{"compound": "Au2KFrCl6", "space_group": "P21/m, monoclinic", "method": "HSEsol", "net magnetization [μB per atom]": 0.00}
{"compound": "FeAg3Cl6", "space_group": "P21/c, monoclinic", "method": "r²SCAN+rVV10", "net magnetization [μB per atom]": 0.00}
{"compound": "K2TcOF4", "space_group": "P4/mmm", "method": "r²SCAN", "net magnetization [μB per atom]": 0.38}
{"compound": "V2NaO2F5", "space_group": "I4/mmm, tetragonal", "method": "r²SCAN+rVV10", "net magnetization [μB per atom]": 0.00}
{"compound": "InCu2TlSe4", "space_group": "I-4, tetragonal", "method": "r²SCAN+rVV10", "net magnetization [μB per atom]": 0.00}
{"compound": "Cs3InO3", "space_group": "C2/m", "method": "r²SCAN", "net magnetization [μB per atom]": 0.00}
{"compound": "CsB3O5 (caesium triborate)", "space_group": "Cc, monoclinic", "method": "r²SCAN", "net magnetization [μB per atom]": 0.00}
{"compound": "B1 titanium(IV) carbide", "method": "r²SCAN", "net magnetization [μB per atom]": 0.00}
{"compound": "IrTe3", "space_group": "R-3c, rhombohedral", "method": "r²SCAN", "net magnetization [μB per atom]": 0.00}
{"compound": "C2NCl5", "space_group": "P21/m, monoclinic", "method": "r²SCAN", "net magnetization [μB per atom]": 0.00}
{"compound": "K2Be2MnS4", "space_group": "C2/c", "method": "r²SCAN", "net magnetization [μB per atom]": 0.00}
{"compound": "CrFeNiO4", "space_group": "Imma, orthorhombic", "method": "r²SCAN", "net magnetization [μB per atom]": 0.00, "experiment": "CrFeNiO4 (spinel, Fd-3m): saturation moment per atom 0.086 μB"}
{"compound": "VTaSi", "space_group": "I4/mmm, tetragonal", "method": "r²SCAN", "net magnetization [μB per atom]": 0.00}
{"compound": "AsIO6", "space_group": "R3", "method": "r²SCAN+rVV10", "net magnetization [μB per atom]": 0.00}
{"compound": "PdSe6Cl2", "space_group": "P21/c", "method": "r²SCAN+rVV10", "net magnetization [μB per atom]": 0.00}
{"compound": "Tl2AgCuF6", "space_group": "Fm-3m", "method": "r²SCAN+rVV10", "net magnetization [μB per atom]": 0.00}
{"compound": "NbSeBr", "space_group": "R3m, rhombohedral", "method": "r²SCAN", "net magnetization [μB per atom]": 0.00}
{"compound": "Cr2S2ICl", "space_group": "Pmm2, orthorhombic", "method": "r²SCAN+rVV10", "remark": "the magnetic order is undecided", "net magnetization [μB per atom]": 1.00}
{"compound": "La2BaSe4", "space_group": "I-42d, tetragonal", "method": "r²SCAN", "net magnetization [μB per atom]": 0.00}
{"compound": "CsCu3Se2", "space_group": "C2/m", "method": "r²SCAN", "net magnetization [μB per atom]": 0.00}
{"compound": "ScLi2RbSb2", "space_group": "P-3m1, trigonal", "method": "r²SCAN", "net magnetization [μB per atom]": 0.00}
{"compound": "BaNaSeF", "space_group": "P4/nmm, tetragonal", "method": "r²SCAN", "net magnetization [μB per atom]": 0.00}
{"compound": "LiBaBi", "space_group": "Pnma", "method": "r²SCAN", "net magnetization [μB per atom]": 0.00}
{"compound": "TiErGe", "space_group": "P4/nmm, tetragonal", "method": "PBE", "remark": "4f moments left out", "net magnetization [μB per atom]": 0.05, "experiment": "saturation moment per atom 2.767 μB (polycrystal, in a saturating field, 2 K, magnetisation isotherm up to 7 T)"}
{"compound": "Cr2O7As", "space_group": "P21, monoclinic", "method": "r²SCAN+U", "remark": "the magnetic order is undecided", "net magnetization [μB per atom]": 0.30}
{"compound": "Cs6Te2BrCl", "space_group": "P4mm, tetragonal", "method": "r²SCAN+rVV10", "net magnetization [μB per atom]": 0.00}
{"compound": "SrCaAu2Ge2", "space_group": "P-6m2", "method": "r²SCAN", "net magnetization [μB per atom]": 0.00}
{"compound": "MoTl2LiF6", "space_group": "Fm-3m, cubic", "method": "r²SCAN+U", "remark": "the magnetic order is undecided", "net magnetization [μB per atom]": 0.30}
{"compound": "RbCoCl3", "space_group": "Pm-3m", "method": "HSE06", "net magnetization [μB per atom]": 0.00}
{"compound": "TlInSe2O8", "space_group": "P321, trigonal", "method": "r²SCAN", "net magnetization [μB per atom]": 0.00}
{"compound": "Fe2LiF6", "space_group": "R3, rhombohedral", "method": "r²SCAN", "net magnetization [μB per atom]": 0.00}
{"compound": "KZr3Sb5", "space_group": "P6/mmm", "method": "r²SCAN", "net magnetization [μB per atom]": 0.00}